| formula | space group | theory | lattice constant a [Å] | measured |
|---|---|---|---|---|
| rock-salt YbS | - | r²SCAN+D4 | 5.534 | a = 5.686 Å (polycrystal, 300 K, X-ray diffraction) |
| Mg2Si | Fm-3m | DFT (PBEsol) | 6.324 | a = 6.338 Å (cubic) |